formula; space group; system; method; remark; result; experiment
CuAsPCl; P3m1; on the lattice of CuSbPCl; PBE+D3(BJ); -; wavenumber of the lowest-lying optical phonon at the Brillouin zone centre (negative if imaginary) 11.54 cm⁻¹; -
ordered W0.4Mo0.6N; #187; +0.8% (0001) biaxial strain; PBEsol; -; volume per atom 10.1 Å³ per atom; -
Pb3In2O5F2; #139; -; HSE03; -; theoretical band gap 2.86 eV; -
Al12PbSn; #123; P = 6 GPa; optB86b-vdW; -; theoretical band gap 0.00 eV; -
TiCoZn2; #123; -; SevenNet-0 (machine-learned potential); without LO-TO splitting; highest phonon wavenumber at q = 0 (without LO–TO splitting) 234 cm⁻¹; -
orthorhombic tridymite (SiO2); #20; under uniaxial strain of +0.8% in the [100] direction; BKS (force field); -; "strain energy per atom 0.158 meV per atom; applied uniaxial stress (σ > 0 for tension) 0.455 GPa"; -
ordered Ge0.5Si2.5N4; #166; -1.5% (0001) biaxial strain; PBEsol; -; static dielectric constant 12.8; -
Ru2RhCoAl4; #123; -; PBE; -; formation enthalpy -0.75 eV per atom; -
MnCoPt; #107; +1.5% biaxial (100) strain at constant perpendicular cell length; PBEsol; -; net spin moment 0.00 μB/atom; -
AlSc3O6; #146; under uniaxial strain of -1.5% in the [0001] direction; PBE; -; volume per atom 10.9 Å³ per atom; -
ordered Zr0.25Ti0.75Si0.75Ge0.25; #6; -0.75% (010) biaxial strain; PBE; -; "D(E) averaged from about 0.2 eV below to about 0.2 eV above EF 0.284 states/eV per atom; strain energy per atom 1.359 meV per atom; average in-plane stress (tensile positive) -1.952 GPa"; -
Na3Li3As2; P3m1; -; GW (G₀W₀@PBEsol); -; theoretical band gap 1.22 eV; -
Li2HgPb; #194; -; WC; doubtful: differences from other cells or methods may come from unequal k-meshes, smearings or other settings; wavenumber of the lowest-lying optical phonon at the Brillouin zone centre (negative if imaginary) -51.31 cm⁻¹; -
Co2NiSi6; P-3m1; at 8 GPa; r2SCAN; -; D(E) averaged from about 0.2 eV below to about 0.2 eV above EF 0.201 states/eV per atom; -
NaCl-type RbH; -; -; PBE; without LO-TO splitting; highest phonon wavenumber at q = 0 (without LO–TO splitting) 395 cm⁻¹; -
Co4GeSi3; R3; at 3 GPa; r2SCAN; -; "length of lattice vector a 6.228 Å; unit cell dimension c 7.681 Å; crystal density 7.582 g/cm3; average nearest-neighbor distance 2.303 Å; shortest center-to-vertex distance in the Co coordination polyhedron 2.292 Å; longest Co–neighbour distance in the first coordination sphere 2.748 Å"; -
Pd6TlBBi; #174; -; PBEsol; -; formation enthalpy -0.20 eV per atom; -
ordered In0.5Ga0.5AlO3; #146; R3 ordering, 88% unlike pairs; PBE0@PBE; -; theoretical band gap 5.62 eV; -
PdNiGeSi; #6; -; PBEsol; -; "length of lattice vector a 5.459 Å; unit-cell edge length b 3.418 Å; unit cell dimension c 5.920 Å; crystal density 7.993 g/cm3; average nearest-neighbor distance 2.355 Å; β (conventional cell) 90.44 deg"; -
Mn2NbMoO8; #6; -; PBE; -; "crystal density 5.341 g/cm3; average nearest-neighbor distance 1.928 Å; length of lattice vector a 4.719 Å; unit-cell edge length b 2.978 Å; unit cell dimension c 9.442 Å; β (conventional cell) 90.40 deg"; -
Mo2SbS2; #11; -2% (001) biaxial strain; PBEsol; -; volume per atom 18.0 Å³ per atom; unstrained Mo2SbS2 (P21/m): volume = 18.68 Å³/atom (diffraction)
AgAu2Sn; #216; -; RPBE; -; volume per atom 20.5 Å³ per atom; -
LiBSe2; Cm; at 10 GPa; PBEsol; -; volume per atom 15.3 Å³ per atom; -
RuFe3Si4; #146; +0.5% (0001) biaxial strain; PBE; -; "strain energy per atom 0.736 meV per atom; average in-plane stress (tensile positive) 2.145 GPa"; -
MoReSe4; P-6m2; -; rev-vdW-DF2; -; D(E) averaged from about 0.2 eV below to about 0.2 eV above EF 0.532 states/eV per atom; -
Au6CdZrSe6; R3; +1.5% biaxial strain in the (0001) plane, other dimensions held; HSE06; doubtful: the step to a band edge, which was taken from another method's bands, may not hold here; theoretical band gap 1.16 eV; -
Pb2SnTiO6; #225; -2.25% (001) biaxial strain; PBE; -; me* 0.26 m_0; -
Cs3Cl2Br; #71; under uniaxial strain of -2.4% in the [100] direction; PBEsol; -; "longest Br–neighbour distance in the first coordination sphere 3.564 Å; average strain perpendicular to the loading direction 0.855 %"; -
orthorhombic TiNiSi; #62; +1.5% (001) biaxial strain; PBEsol; -; "length of lattice vector a 6.184 Å; unit-cell edge length b 3.681 Å; unit cell dimension c 6.882 Å; crystal density 5.709 g/cm3; average nearest-neighbor distance 2.392 Å; shortest center-to-vertex distance in the Si coordination polyhedron 2.293 Å"; TiNiSi (Pnma): a = 6.148, b = 3.67, c = 7.017 Å (diffraction, on the paper's own axes)
In; #139; -; r2SCAN+SOC; -; "D(E) averaged from about 0.2 eV below to about 0.2 eV above EF 0.430 states/eV per atom; average band velocity magnitude at EF 15.39 10⁵ m/s; single-crystal elastic constant C11 42.99 GPa; single-crystal elastic constant C12 39.70 GPa; single-crystal elastic constant C13 39.04 GPa; single-crystal elastic constant C33 48.29 GPa"; C11 = 44.5 GPa (single crystal, 293 K), C12 = 39.44 GPa (tetragonal), C13 = 41.1 GPa (bct, single crystal, 300 K), C33 = 45.15 GPa (tetragonal, single crystal, 300 K, adiabatic)
cubic SrF2; -; -; HSE06+SOC; -; theoretical band gap 8.79 eV; -
Bi3SbTe6; -; atomically thin sheet, isotropic in-plane strain of +1.2%; HSE06; -; electron affinity 4.42 eV; -